Task: estimate the GGA-PBEsol result for B2 ScRu in Pm-3m.
Answer: formation energy -0.49 eV per atom
In the lab, ScRu (Pm-3m) shows a formation enthalpy of -89 kJ/mol (powder, direct synthesis calorimetry).

Task: estimate the GGA-PBEsol result for Zr$_2$TiC$_3$ (zirconium titanium carbide) in P-3m1.
Answer: formation energy -0.88 eV per atom